Simulation summary

Compound, Space group, Case, Method, Calculated electronic band gap [eV], experimental value
Ga2PSb, P3m1, -, HSE03, 0.00, -
hexagonal close-packed elemental sodium, -, -, RPBE, 0.00, "Na (bcc, Im-3m): band gap = 0 eV (a metal, no gap)"
orthorhombic InAl2As3, Imm2, -, PBE, 0.88, -
antifluorite dilithium selenide, -, biaxially strained by -2% in the (111) plane, MS2, 3.34, -
B3 zinc(II) oxide, -, biaxially strained by +2% in the (001) plane, PBE0@PBE, 3.08, "unstrained ZnO (zinc blende, F-43m): band gap = 3.27 eV"
InAl2As2Sb, I-4m2, -, PBEsol, 0.62, -
cubic zinc(II) selenide, -, -, GW (G₀W₀@PBE), 2.33, "band gap = 2.67 eV (cubic, 300 K)"
half-Heusler lithium magnesium nitride, -, -, GW (G₀W₀@PBEsol), 3.63, "LiMgN (alloy, Fm-3m): band gap = 3.2 eV (photoacoustic spectroscopy)"
TiAlRu2, P4/mmm, -, LDA, 0.00, -
trigonal SrBi2O6, P-31m, lattice parameters set to SrSb2O6 values, HSE06@PBE, 3.54, unstrained SrBi2O6 (P-31m): optical gap = 2.0 eV (diffuse reflectance)
griceite (lithium fluoride), -, under 6 GPa pressure, PBE+D3(BJ), 10.02, LiF (Fm-3m) at ambient pressure: band gap = 14.2 eV (bulk)
tetragonal ordered Sc0.5Al0.5N, P4/nmm, "(001) plane strained biaxially by +2.4%, remaining dimensions unchanged", HSE03, 1.13, -
cubic dirubidium telluride (Rb2Te), Fm-3m, lattice parameters set to Rb2Se values, rSCAN, 2.51, unstrained Rb2Te (phase not stated): band gap = 3.3 eV
w-indium(III) nitride, -, under 3 GPa pressure, HSE06, 0.81, InN (P63mc) at ambient pressure: band gap = 0.7 eV (approximate)
cubic lithium sulphide, -, -, PBE, 3.38, -
tetragonal YScP2O8, I-4m2, -, HSE06, 6.43, -
D022 niobium trialuminide, I4/mmm, +2% [110] uniaxial strain, PBEsol, 0.00, "unstrained NbAl3 (phase not stated): band gap = 0 eV (metallic, no gap)"
perovskite potassium tantalum oxide, -, under 4 GPa pressure, HSE06@PBE, 3.98, KTaO3 (Pm-3m) at ambient pressure: band gap = 3.4 eV
rhombohedral CdZnSeTe, R3m, lattice parameters set to HgZnSeTe values, MS2, 0.21, -
tetragonal Ta2Mo2CN, I-4m2, -, WC, 0.00, -
rhombohedral NaNSe3, R-3c, -, PBE, 0.00, -
tetragonal ordered Ga0.25Al0.75N, I-42m, biaxially strained by -3% in the (100) plane, HSE06@PBE, 4.50, "Ga0.25Al0.75N (alloy, wurtzite, P63mc): band gap = 5.25 eV (film, 300 K, deep-UV photoluminescence)"
α2-trititanium aluminide, -, lattice parameters set to Ti3Sn values, HSE03, 0.00, "unstrained Ti3Al (P63/mmc): band gap = 0 eV (metallic, no gap)"
tetragonal ordered AlP0.5Sb0.5, P-4m2, "ε = +2.4% along [110], all other strain components zero", PBE0, 1.85, -
rock-salt PbTe, Fm-3m, +1% biaxial strain in the (001) plane, GLLB-SC, 1.42, "unstrained PbTe (cubic, Fm-3m): band gap = 0.31 eV (298 K)"
IrO2, P42/mnm, at 1.5 GPa, PBEsol, 0.00, "IrO2 (rutile, P42/mnm) at ambient pressure: band gap = 0 eV (metallic, no gap)"
akimotoite (MgSiO3), R-3, at 6 GPa, PBE, 6.20, "MgSiO3 (enstatite, Pbca) at ambient pressure: band gap = 8.8 eV (300 K, normal-incidence specular reflectance)"
trigonal CaBe2P2, P-3m1, -, GW (G₀W₀@PBEsol), 1.53, -
InBr, Cmcm, -, HSE06@PBE, 1.06, "band gap = 2.13 eV (single crystal, 2 K, wavelength-modulated absorption)"
zinc-blende LiI, F-43m, -, PBEsol+SOC, 3.98, "LiI (NaCl structure, Fm-3m): band gap = 6.1 eV"
trigonal GaBP2, P3m1, -, SCAN, 0.60, -
rhombohedral zinc germanium dinitride (ZnGeN2), R-3m, biaxially strained by -2.4% in the (0001) plane, HSE06@PBE, 2.19, "ZnGeN2 (Pna21): band gap = 3.4 eV (vapor-liquid-solid grown, photoluminescence)"